DFT results

PBEsol+SOC run on hexagonal Mn3Ge [P63/mmc], -2.25% uniaxial strain along [0001] finished: calculated electronic band gap = 0.00 eV; vs observed: unstrained Mn3Ge (phase not stated): band gap = 0 eV (a metal, no gap)
sX-LDA run on monoclinic LuYSi2O7 [C2] finished: calculated electronic band gap = 6.23 eV
DFT-HSE06 run on tetragonal WZn3N4 [I-42m] finished: calculated electronic band gap = 3.29 eV; vs observed: WZn3N4 (Pmn21): band gap = 4.0 eV (powder, diffuse reflectance)
HISS+SOC run on V4GeSiN2 [P-6m2] finished: calculated electronic band gap = 0.00 eV
DFT-r2SCAN run on rhombohedral SrBaK2I6 [R3], (0001) biaxial strain, ε_∥ = -1.5%, ε_⊥ = 0 finished: calculated electronic band gap = 4.84 eV
DFT-HSE06 run on hexagonal AlNb4SiC2 [P-6m2] finished: calculated electronic band gap = 0.00 eV
TPSS run on orthorhombic AgPdRhTa [Pmmm] finished: calculated electronic band gap = 0.00 eV
DFT-PBEsol run on monoclinic Ir7NiTa4 [C2/m] finished: calculated electronic band gap = 0.00 eV
SCAN run on orthorhombic Al3Cu2Pt [Cmmm] finished: calculated electronic band gap = 0.00 eV
DFT-PBEsol run on cubic AlPtTa [F-43m] finished: calculated electronic band gap = 0.55 eV
HSE03 run on trigonal GeSn6C [P3m1], ε_biax = +1.2% in the (0001) plane finished: calculated electronic band gap = 0.00 eV
DFT-r2SCAN run on tetragonal Ag2EuSi2 [I4/mmm] finished: calculated electronic band gap = 0.00 eV